At the DFT (PBE) level, ordered Hg0.5Cd0.5S0.5Se0.5 (Pmm2, No. 25) shows a bulk modulus K of 47 GPa.
According to PET-OMat-S (machine-learned potential), Ge3C (P63mc, No. 186) has a bulk modulus K of 82 GPa.
As measured, NbP (I41md) has a bulk modulus of 207 GPa (synchrotron XRD in a diamond anvil cell). At the DFT (PBEsol) level, NbP (P63/mmc) shows a bulk modulus K of 147 GPa.
Measurements on LiIn (Pm-3m) find a bulk modulus of 46 GPa (β-brass type, high-pressure phase, zero-pressure value from compression data). At the DFT (LDA) level, LiIn (Pm-3m, No. 221) shows a bulk modulus K of 41 GPa.